Computed values

We ran revPBE on Fe2Mo3O8 in P63mc and found that its a-axis lattice constant is 5.840 Å and its c is 10.061 Å. Measurements on it find a = 5.773, c = 10.054 Å (diffraction).

When spinel CdCr2O4 in Fd-3m is calculated with r2SCAN+D4, the a-axis lattice constant is 8.582 Å. As measured, it has a = 8.589 Å (cubic spinel, single crystal, 10 K, x-ray diffraction).

When cubic GdB6 in Pm-3m, cubic is calculated with DFT-PBEsol, the a-axis lattice constant is 4.088 Å. As measured, it has a = 4.107 Å (cubic).

We ran rev-vdW-DF2 on rhombohedral Tl3AsSe3 in R3m, rhombohedral and found that its a-axis lattice constant is 9.971 Å and its c is 7.139 Å. Experiment gives it a = 9.87, c = 7.094 Å (single crystal, single-crystal X-ray diffraction).

When hexagonal Nd3Ni13B2 in P6/mmm, hexagonal is calculated with HSE06+D3, the a-axis lattice constant is 4.899 Å and the c is 10.891 Å. As measured, Nd3Ni13B2 (P6/mmm) has a = 5.005, c = 10.904 Å (hexagonal, X-ray diffraction).

When tetragonal InPS4 in I-4, tetragonal is calculated with DFT-HSE06, the a-axis lattice constant is 5.793 Å and the c is 9.080 Å. Measurements on InPS4 (I-4) find a = 5.623 Å (tetragonal).

We ran r2SCANh on trigonal Pt2Al3 in P-3m1, trigonal and found that its a-axis lattice constant is 4.213 Å and its c is 5.153 Å. As measured, it has a = 4.209 Å (hexagonal).

When rock-salt TmAs is calculated with optB86b-vdW, the a-axis lattice constant is 5.695 Å. Experiment gives it a = 5.711 Å (NaCl type).

We ran r2SCANh on monoclinic Rb4Ge(P2S6)2 in C2/c, monoclinic and found that its a-axis lattice constant is 12.490 Å, its unit-cell edge length b is 8.181 Å, its c is 23.816 Å and its angle β between lattice vectors a and c is 100.96 deg.

When H-phase Ti2AlC is calculated with r2SCAN0, the a-axis lattice constant is 3.039 Å and the c is 13.629 Å. When Ti2AlC (P63/mmc) is measured, a = 3.06, c = 13.647 Å (powder XRD).

When rhombohedral KBiSe2 in R-3m, rhombohedral is calculated with DFT-HSE06, the a-axis lattice constant is 4.270 Å and the c is 23.158 Å. Experimentally, it has a = 4.264, c = 23.029 Å (298 K, synchrotron powder diffraction).

We ran vdW-DF-cx on tetragonal Li2EuGeS4 in I-42m, tetragonal and found that its a-axis lattice constant is 6.526 Å and its c is 7.486 Å. In the lab, it shows a = 6.545, c = 7.696 Å (tetragonal, 173 K).

We ran optB86b-vdW on tetragonal Pb3O4 in P42/mbc, tetragonal and found that its a-axis lattice constant is 8.875 Å and its c is 6.705 Å. Experimentally, it has a = 8.788, c = 6.551 Å.

When Zr5Pb3 in P63/mcm is calculated with BEEF-vdW, the a-axis lattice constant is 8.686 Å and the c is 5.887 Å. In experiments on it, a = 8.529, c = 5.852 Å (diffraction).

We ran DFT-r2SCAN on trigonal EuCd2P2 in P-3m1, trigonal and found that its a-axis lattice constant is 4.332 Å and its c is 7.096 Å. In experiments on EuCd2P2 (P-3m1), a = 4.325, c = 7.177 Å (trigonal CaAl2Si2-type, 298 K, XRD).

We ran r2SCAN+rVV10 on NiSO4 in Cmcm and found that its a-axis lattice constant is 5.159 Å, its unit-cell edge length b is 7.797 Å and its c is 6.232 Å. Measurements on it find a = 5.155, b = 7.842, c = 6.338 Å (diffraction, on the paper's own axes).